Computed values

Ti3SiC2 (P63/mmc, no. 194) by revPBE → volume 12.2 Å³ per atom [experimental value: volume 11.96 Å³/atom (diffraction)]